{"formula": "rhombohedral PdHfO3", "sg": "R-3, no. 148", "xc": "r²SCAN", "remark": "doubtful: the cell's symmetry or starting geometry may have kept it from a lower structure", "electronic density of states near the Fermi level (within about 0.2 eV) [states/eV per atom]": 1.104}
{"formula": "orthorhombic PtNiAl2", "sg": "Pmn2_1, no. 31", "case": "(100) face, 4.1 Å thick film", "xc": "PBE+rVV10L", "remark": "doubtful: it includes the strain energy of another functional's geometry", "surface energy per unit area [J m⁻²]": 1.89}
{"formula": "trigonal Cu2ScAlO4", "sg": "P-3m1, no. 164", "case": "F_O (next to 1 Cu), substituted fraction x = 1/16", "xc": "PBE", "remark": "doubtful: it includes the strain energy of another functional's geometry", "substitution energy E_sub [eV]": 1.53}
{"formula": "Mo4SeS3Te4", "case": "v_Mo (q = 0) (next to 2 S, 1 Se and 3 Te) in a sheet, 36-atom supercell", "xc": "HSE06", "remark": "doubtful", "EA [eV]": 5.28}
{"formula": "B2 NiAl", "xc": "PBE", "remark": "doubtful: it includes the strain energy of another functional's geometry", "formation energy from the elements [eV per atom]": -0.66, "experiment": "formation enthalpy = -117.6 kJ/mol (298 K, solid alloy from solid Ni and Al)"}
{"formula": "TaTiSi2", "sg": "R-3m", "case": "(11-20) surface, 5.4 Å film", "xc": "PBEsol", "surface energy per unit area [J m⁻²]": 2.13}
{"formula": "monoclinic Hf2Ti2N4Br3Cl", "sg": "Pm, no. 6", "xc": "PBE+D3(BJ)", "average distance from Cl to its 2 nearest neighbors [Å]": 2.576, "average distance from Br to its 2 nearest neighbors [Å]": 2.653}
{"formula": "Cs3HBr2", "sg": "P-6m2", "case": "(11-20) surface, 4.9 Å film", "xc": "PBE", "film thickness (nucleus to nucleus) [Å]": 2.333, "minimum nearest-neighbour distance [Å]": 2.996}
{"formula": "trigonal ZrTi2C3", "sg": "P-3m1, no. 164", "case": "(10-10) face, 5.5 Å thick film", "xc": "PBE", "surface energy per unit area [J m⁻²]": 3.81}
{"formula": "monoclinic W2Mo2Se3Te5", "sg": "Pm, no. 6", "case": "As_Te (site 3 of 5), substituted fraction x = 1/10", "xc": "PBE+D3(BJ)", "substitution energy E_sub [eV]": 0.44}
{"formula": "monoclinic Na6ZnSn2", "sg": "C2/m, no. 12", "xc": "r²SCAN", "mean atomic volume [A^3/atom]": 28.0, "experiment": "volume = 28.26 Å³/atom (293 K, diffraction)"}
{"formula": "TiZrO4", "sg": "Pc", "xc": "PBEsol", "mean atomic volume [A^3/atom]": 10.8}
{"formula": "cubic Pd3Li", "sg": "Pm-3m, no. 221", "case": "As_Li, substituted fraction x = 1/8", "xc": "revPBE", "remark": "doubtful: it includes the strain energy of another functional's geometry", "substitution energy E_sub [eV]": 0.16}
{"formula": "Sb4Se3Te3", "case": "two-dimensional crystal", "xc": "PBE", "remark": "doubtful", "EA [eV]": 4.40}
{"formula": "2H-CdI2", "sg": "P-3m1, no. 164", "case": "two-dimensional crystal, 1 layer thick", "xc": "LDA", "ionization energy [eV]": 6.35}
{"formula": "rhombohedral In3Ga2PAs4", "sg": "R3m, no. 160", "case": "(11-20) face, 6.3 Å thick film", "xc": "vdW-DF", "ionization energy [eV]": 5.05}
{"formula": "cubic LaB6", "sg": "Pm-3m, no. 221", "xc": "PET-OMAD-S (machine-learned potential)", "mean atomic volume [A^3/atom]": 10.3, "experiment": "volume = 10.26 Å³/atom (diffraction)"}
{"formula": "rhombohedral BiSbSeTe2", "sg": "R3m, no. 160", "xc": "LDA", "remark": "doubtful: the gap is so narrow that the bands may be crossed or inverted", "theoretical band gap [eV]": 0.12}
{"formula": "monoclinic TaNbW2", "sg": "P2/m, no. 10", "xc": "PET-MAD-S 1.6 (machine-learned potential)", "bulk modulus K [GPa]": 184}
{"formula": "rhombohedral LaY2H6F3", "sg": "R-3m, no. 166", "xc": "r²SCAN", "formation energy from the elements [eV per atom]": -1.83}
{"formula": "trigonal YPtIn", "sg": "P31m, no. 157", "xc": "PBEsol", "electronic density of states near the Fermi level (within about 0.4 eV) [states/eV per atom]": 0.600}
{"formula": "Pt2GaSb", "sg": "Pmn21", "case": "(100) surface, 7.6 Å film", "xc": "WC", "workfunction [eV]": 4.57}
{"formula": "monoclinic RbGeBrI2", "sg": "Cm, no. 8", "xc": "PBEsol", "electron band mass [m0]": 0.08}
{"formula": "trigonal GeSi2C2Sn", "sg": "P3m1, no. 156", "case": "(11-20) face, 3.5 Å thick film", "xc": "PBE+D3(BJ)", "ionization energy [eV]": 4.77}
{"formula": "W2Se3Te", "sg": "Pmn21", "xc": "LDA", "remark": "doubtful: it includes the strain energy of another functional's geometry", "formation energy from the elements [eV per atom]": -0.46}
{"formula": "4H-Ge", "case": "In_Ge (site 2 of 2), 12.5% In doping", "xc": "r²SCAN", "theoretical ε(lowest unoccupied) − ε(highest occupied) [eV]": 0.000}
{"formula": "hexagonal HfWN2", "sg": "P-6, no. 174", "xc": "PBE", "mean atomic volume [A^3/atom]": 11.7}
{"formula": "tetragonal AuSbS2", "sg": "P4mm, no. 99", "case": "two-dimensional crystal, 3 ML", "xc": "PBE+D3(BJ)", "remark": "doubtful", "workfunction [eV]": 4.99}
{"formula": "trigonal Bi5SbSe4Te5", "sg": "P3m1, no. 156", "xc": "r²SCAN+D3(BJ)", "length of lattice vector a [Å]": 4.266, "c-axis lattice parameter [Å]": 30.27}
{"formula": "trigonal YOF", "case": "(0001) face, 12.5 Å thick film", "xc": "HSE06@PBE", "theoretical min. direct gap [eV]": 6.572, "experiment": "bulk YOF (R-3m): band gap = 7.2 eV (powder)"}
{"formula": "orthorhombic NbVO5", "sg": "Pnma, no. 62", "case": "Sn_V, substituted fraction x = 1/4", "xc": "PBEsol", "remark": "doubtful", "net spin magnetisation per cell [μ_B]": 0.401, "largest local spin magnetic moment μ_spin [μ_B]": 0.047}
{"formula": "hexagonal In", "sg": "P6_3/mmc, no. 194", "case": "(0001) face, 13.6 Å thick film", "xc": "PBEsol+SOC", "workfunction [eV]": 3.97, "experiment": "In (tetragonal, I4/mmm): work function = 4.12 eV"}